Computed values

Compound	Space group	Method	Result	observed
Ga2TeSe	Ima2	GW (G0W0@HSE06)	theoretical bandgap 0.66 eV	GaTe0.5Se0.5 (alloy, monoclinic, C2/m): band gap 1.8 eV (nanostructure, photoluminescence)
triclinic copper platinum fluoride (CuPtF<sub>6</sub>)	P-1	r2SCAN	magnetic moment per atom 0.12 μ_B/atom	-